According to DFT (PBEsol), a sheet of TaWTe4 (-2% biaxial strain in its plane) has a density of states within about 0.2 eV of the Fermi energy of 0.707 states/eV per atom, an E_strain of 9.715 meV atom⁻¹ and an average in-plane stress (tensile positive) of -2.183 N/m.
According to DFT (PBEsol), Ni3Sn4 intermetallic (#12) (under biaxial strain of +1.6% in the (010) plane) has an atomic volume of 17.7 A^3/atom. In experiments on unstrained Ni3Sn4 (C2/m), the volume is 17.86 Å³/atom (diffraction).
At the HSE06@PBE level, ordered K0.5Li0.5HTe (#6) ([001] axis strained uniaxially by -0.8%) shows a computed lowest direct band-gap energy E_dir of 3.100 eV.
According to PBE+U, the erbium gadolinium manganese phosphide ErGdMn12P7 (#174) has a formation energy per atom of -0.70 eV/atom.
According to DFT (PBEsol), the cobalt germanide CoGe (#62) has an atomic volume of 12.7 A^3/atom.
At the rev-vdW-DF2 level, the cadmium chloride CdCl2 (#166) shows a computed band gap Eg of 3.27 eV. When it is measured, the band gap is 6.4 eV (single crystal, near-normal-incidence reflectance).
According to DFT (PBEsol), ordered Hf0.5Ti0.5O2 (#7) has an atomic volume of 10.7 A^3/atom.
According to PET-MAD-S 1.6 (machine-learned potential), β-quartz SiO2 (under biaxial strain of -0.8% in the (0001) plane) has a lowest q = 0 optical phonon frequency ν_opt (minus sign if imaginary) of -88.16 1/cm.
According to DFT-LDA, moissanite-6H (SiC) has a relative energy E_rel (reference: P63/mmc structure) of -677.2 meV atom⁻¹.
At the DFT (PBEsol) level, Sc2LaAlO6 (R3) shows an effective mass of electrons of 1.21 m_0.
According to PBEsol+D3, ordered Cd0.5Hg0.5Te (#156) ([11-20] axis strained uniaxially by -2%) has a lowest q = 0 optical phonon frequency ν_opt (minus sign if imaginary) of 20.01 1/cm.
At the PET-OMat-S (machine-learned potential) level, AgTl intermetallic (#123) (remark: doubtful: it relaxed to a cell whose proportions differ from the given one's by over 8%) shows a formation energy per atom of 0.14 eV/atom.